{"compound": "H6MnNa3", "space_group": "R-3", "method": "HSEsol", "maximum spin magnetic moment on a single atom [μB]": 1.723}
{"compound": "In4BiSb2Se", "space_group": "I-42m", "method": "SevenNet-0 (machine-learned potential)", "Voigt–Reuss–Hill shear modulus [GPa]": 8.52, "Young's modulus E in the Hill approximation [GPa]": 23.54, "elastic constant C11 [GPa]": 43.10, "elastic constant C12 [GPa]": 29.60, "elastic constant C13 [GPa]": 27.57, "elastic constant C33 [GPa]": 42.96}
{"compound": "rock-salt zirconium nitride", "system": "biaxially strained by +0.8% in the (110) plane", "method": "DFT (r2SCAN)", "electronic density of states near the Fermi level (within about 0.2 eV) [states/eV per atom]": 0.326, "average Fermi velocity [10⁵ m/s]": 10.31, "direction-averaged Drude plasma frequency [eV]": 8.793, "direction-averaged ρλ [10⁻¹⁶ Ω m²]": 6.804, "E_strained − E_unstrained [meV/atom]": 2.309, "average in-plane normal stress (+ tensile, − compressive) [GPa]": 3.850, "experiment": "ZrN (Fm-3m): plasma energy 8.07 eV (at room temperature, by spectroscopic ellipsometry, on an epitaxial film)"}
{"compound": "SiSn3Sr", "space_group": "Fmm2", "system": "in the unit cell of SrAlSn3", "method": "SOGGA11", "remark": "doubtful", "electronic density of states near the Fermi level (within about 0.2 eV) [states/eV per atom]": 0.402}
{"compound": "Al3GaP2Sb2", "space_group": "P-4m2", "method": "r²SCAN+D4+SOC", "enthalpy of formation [eV per atom]": -0.41}
{"compound": "Al4CuNiRh6", "space_group": "I4/mmm", "method": "rev-vdW-DF2", "computed band gap Eg [eV]": 0.00}
{"compound": "MnO6Pt3", "space_group": "Cmmm", "method": "AM05", "remark": "not the ground state", "electronic density of states near the Fermi level (within about 0.4 eV) [states/eV per atom]": 0.231, "spin polarization near the Fermi level [%]": 2.91, "maximum spin magnetic moment on a single atom [μB]": 4.370}
{"compound": "NbScSe4", "space_group": "P2/c", "method": "AM05", "remark": "doubtful: it includes the strain energy of another functional's geometry", "enthalpy of formation [eV per atom]": -0.94}
{"compound": "CaNb2O6 (calcium metaniobate)", "space_group": "C2/m", "method": "MGGAC", "remark": "doubtful", "hole effective mass mh* harmonically averaged over directions [m_e]": 1.544}
{"compound": "Cd2S3TeZn2", "space_group": "R3m", "method": "Stillinger-Weber (force field)", "elastic constant C44 [GPa]": 26.21, "isotropic Poisson ratio (VRH)": 0.327, "longitudinal sound velocity vl (polycrystalline) [km/s]": 5.068, "transverse wave speed cT in a polycrystalline solid [km/s]": 2.568, "Debye temperature ΘD from the average sound velocity [K]": 296.9}
{"compound": "P2RuSc6", "space_group": "P-62m", "method": "hybrid DFT (HSE06)", "computed band gap Eg [eV]": 0.00}
{"compound": "TiNbMoAl5", "space_group": "P4/mmm", "method": "DFT-PBEsol", "lowest optical phonon frequency at Γ (imaginary shown as negative) [1/cm]": 135.0}